r²SCAN run on RbAg₃Te₂ in P3̄m1, +1.6% biaxial strain parallel to (0001) finished: energy relative to the unstrained cell = 1.281 meV/atom, mean in-plane stress, positive in tension = 0.338 GPa
r2SCAN+SOC run on Lu₂O₃ in Pbcn finished: theoretical band gap = 4.50 eV; vs expt.: Lu2O3 (cubic, Ia-3): band gap 5.8 eV
r²SCAN run on ordered Mg₂LaAl₀.₅In₀.₅O in I4/mmm finished: lowest optical phonon at the zone centre (negative if imaginary) = -62.36 cm⁻¹
r²SCAN run on Ac₄SeS₃Br₄ in I4̄2m finished: hole mass (harmonic mean over directions) = 0.873 m_e, highest zone-centre vibration of the computed cell = 269.1 cm⁻¹, energy of mixing from AcSBr and AcSeBr in the P4/nmm structure = 3.806 meV/atom
r2SCAN+D3(BJ)-ATM run on SrMgO4 in C2 finished: mean electron effective mass = 1.50 m_e
r²SCAN run on Ca₂ZnAl₃ in R3̄m finished: formation energy = -0.35 eV/atom
r²SCAN run on CaScCo2Pb2 in P-3m1 finished: density = 8.155 g/cm³, mean distance to the nearest neighbour = 2.728 Å, lattice constant a = 4.398 Å, lattice constant c = 7.504 Å, mean distance from the Co site to its 7 nearest neighbours = 2.678 Å
GGA-PBEsol run on hexagonal FeGe in P6/mmm, uniaxially strained by -3.6% along [11̄00] finished: net magnetic moment = 0.63 μB/atom; vs expt.: unstrained FeGe (cubic B20, P213): saturation moment per atom 0.5 μB
MACE-MPA-0 (machine-learned potential) run on WSi₃C₄ in Amm2, -1.5% biaxial strain parallel to (001) finished: lowest optical phonon at the zone centre (negative if imaginary) = 139.8 cm⁻¹
GGA-PBEsol run on Pb₃SnSe₃Te in R3m, -3% biaxial strain parallel to (0001) finished: volume = 28.2 Å³/atom
r²SCAN run on ordered Al₀.₈Ga₀.₂N in Immm, -2.4% biaxial strain parallel to (001) finished: energy relative to the unstrained cell = 22.04 meV/atom, mean in-plane stress, positive in tension = -18.08 GPa
HISS+SOC run on ordered PbHf₀.₅Ti₀.₅O₃ in Imm2 (remark: without LO-TO splitting) finished: highest zone-center phonon frequency = 840 cm-1